Volume: calculated and measured

C14H20O2S (P1)
- measured: 9.97 Å³/atom (296 K, diffraction)
- calculated, r2SCAN+rVV10: 8.93 Å³/atom

LiFe(HPO3)2 (I-42d)
- measured: 11.66 Å³/atom (293 K, diffraction)
- calculated, r2SCAN+U: 11.7 Å³/atom

RbCdAuS2 (Pcca)
- measured: 27.03 Å³/atom (diffraction)
- calculated, r2SCAN+rVV10: 26.62 Å³/atom
- calculated, r²SCAN: 27.72 Å³/atom
- calculated, PBE: 29.1 Å³/atom
- calculated, PET-MAD-S 1.6 (machine-learned potential): 27.63 Å³/atom
- calculated, PBEsol: 26.72 Å³/atom
- calculated, HSE06: 28.59 Å³/atom

Tl4V2O7 (P-3m1)
- measured: 18.17 Å³/atom (293 K, diffraction)
- calculated, PET-MAD-S 1.6 (machine-learned potential): 18.36 Å³/atom
- calculated, r2SCAN+rVV10: 17.69 Å³/atom
- calculated, PBE+U: 19.63 Å³/atom
- calculated, PBE: 19.46 Å³/atom
- calculated, SevenNet-0 (machine-learned potential): 19.86 Å³/atom
- calculated, r2SCAN+U: 18.28 Å³/atom
- calculated, r²SCAN: 18.27 Å³/atom
- calculated, HSE06: 18.92 Å³/atom

RbMnAs (P4/nmm)
- measured: 26.02 Å³/atom (diffraction)
- calculated, r2SCAN+rVV10: 26.05 Å³/atom
- calculated, r²SCAN: 26.83 Å³/atom
- calculated, HSE06: 27.71 Å³/atom

C6H5NS4 (P21/c)
- measured: 14.33 Å³/atom (295 K, diffraction)
- calculated, r2SCAN+rVV10: 13.25 Å³/atom

(H3O)NO3·2H2O (P212121)
- measured: 8.54 Å³/atom (diffraction)
- calculated, r2SCAN+rVV10: 7.94 Å³/atom

Lu2CoB6 (Pbam)
- measured: 9.87 Å³/atom (diffraction)
- calculated, r²SCAN: 9.79 Å³/atom

Nd3FeGaS7 (P63)
- measured: 21.49 Å³/atom (293 K, diffraction)
- calculated, r²SCAN: 22.03 Å³/atom

C2H8N2O3 (Pna21)
- measured: 9.27 Å³/atom (173 K, diffraction)
- calculated, r2SCAN+rVV10: 8.47 Å³/atom

C5H8S2 (P21/c)
- measured: 10.20 Å³/atom (173 K, diffraction)
- calculated, r2SCAN+D4: 9.83 Å³/atom
- calculated, r2SCAN+rVV10: 9.65 Å³/atom

LiPd (P-6m2)
- measured: 13.85 Å³/atom (diffraction)
- measured: 13.76 Å³/atom (diffraction)
- measured: 13.70 Å³/atom (diffraction)
- calculated, MACE-MPA-0 (machine-learned potential): 14.43 Å³/atom
- calculated, r²SCAN: 13.72 Å³/atom
- calculated, revPBE: 14.48 Å³/atom
- calculated, PBE: 14.11 Å³/atom
- calculated, PET-MAD-S 1.6 (machine-learned potential): 13.77 Å³/atom
- calculated, WC: 13.54 Å³/atom
- calculated, CHGNet 0.3.0 (machine-learned potential): 14.02 Å³/atom
- calculated, PBEsol: 13.49 Å³/atom